Simulation summary

Co2CdAsP [I4mm, tetragonal] by AM05 => net magnetization 0.0 μ_B/atom
C16H11IS [P1] by DD-r2SCANH => computed electronic band gap 3.3 eV
LiNbO3-type MnTiO3 by PBEsol => maximum spin magnetic moment on a single atom 4.067 μB; vs expt.: ordered moment 3.9 μB (for Mn, at 2 K, by neutron diffraction)
Al2InB2As5 [P1, triclinic], P1 configuration, 63% heteroatomic pairs by HSE06 => heat of formation -0.2 eV/atom
MoGeO4 [P-42_1m, tetragonal] by PBEsol (remark: doubtful) => volume 10 Å³ per atom
Sn4Pb4S2Te5Se [P2/m, monoclinic] by PBEsol => volume 30 Å³ per atom
Pb2SnSTe2 [Imm2, orthorhombic] by vdW-DF2 => computed minimum direct band gap 0.296 eV
Ag-Cu compound AgCu8 [R-3, rhombohedral] by OFR2 (remark: doubtful: it includes the strain energy of another functional's geometry) => heat of formation 0.1 eV/atom
Zr2V4TaMoGe4 [I4mm] by AM05 (remark: doubtful: it includes the strain energy of another functional's geometry) => heat of formation -0.5 eV/atom
lead cadmium selenide Pb3CdSe4 [P4/mmm, tetragonal] by MACE-MPA-0 (machine-learned potential) => Voigt–Reuss–Hill shear modulus 21.93 GPa, Young's modulus (Voigt–Reuss–Hill average) 56.54 GPa, second-order elastic constant C11 69.52 GPa, second-order elastic constant C12 38.36 GPa, second-order elastic constant C13 22.36 GPa, second-order elastic constant C33 97.62 GPa
CuP2MoSe6 [C2, monoclinic] by vdW-DF => net magnetization 0.3 μ_B/atom
potassium tantalum niobium oxide K2TaNbO6 [Cm, monoclinic] by HSE06 (remark: doubtful: it includes the strain energy of another functional's geometry) => heat of formation -2.7 eV/atom
Ga2AlPAs2 [Imm2] by HSE06@PBE => computed minimum direct band gap 1.955 eV
calcium nickel tin carbide Ca2Ni6SnC [R-3m, rhombohedral], biaxially strained by +2.4% in the (0001) plane by PBEsol => volume 15 Å³ per atom
iron nickel boride FeNi7B4 [Cmm2, orthorhombic] by OFR2 => net magnetization 0.2 μ_B/atom
palladium lead phosphide Pd7PbP2 [I4/mmm, tetragonal] by WC (remark: doubtful) => mean density of states in a window of roughly ±0.2 eV centred on EF 0.430 states/eV per atom
tantalum molybdenum oxide Ta2MoO8 [Cmm2, orthorhombic], under an applied pressure of 15 GPa by r2SCAN => volume 13 Å³ per atom
potassium hexafluorotantalate(V) [R-3m, rhombohedral] by PBEsol => strong optical absorption onset E_onset at 10 μm⁻¹ 6.559 eV, 589 nm reflectivity 4.004 %, index of refraction n for 589 nm light 1.500, extinction coefficient κ (λ = 589 nm) 0.000, index of refraction n for 193 nm light 2.056, extinction coefficient κ (λ = 193 nm) 0.029
Nb3SbO8F4 [Pmm2, orthorhombic] by PET-MAD-S 1.6 (machine-learned potential) => volume 15 Å³ per atom
Mg-Sn compound Mg7Sn [Fm-3m, cubic], biaxially strained by +1% in the (001) plane by HSEsol => mean density of states in a window of roughly ±0.2 eV centred on EF 0.294 states/eV per atom
strontium hexafluorogermanate [Fm-3m, cubic] by PBEsol => volume 19 Å³ per atom
Si4GeSn3 [P3m1], +1.6% biaxial strain in the (0001) plane by GFN1-xTB (tight binding) => energy relative to the unstrained structure 4.406 meV/atom, average in-plane stress (tensile positive) 1.719 GPa
Zn3BeTeS3 [Imm2, orthorhombic], Cm configuration, 42% heteroatomic pairs by PET-MAD-S 1.6 (machine-learned potential) => polycrystalline transverse sound velocity 2.856 km/s, Debye temperature derived from elastic moduli 347.3 K
Mn-Fe-Co-Pd compound MnFe4Co2Pd [I4/mmm, tetragonal] by HSE06 => mean density of states in a window of roughly ±0.4 eV centred on EF 0.363 states/eV per atom, degree of spin polarisation around EF -28.66 %, maximum spin magnetic moment on a single atom 3.607 μB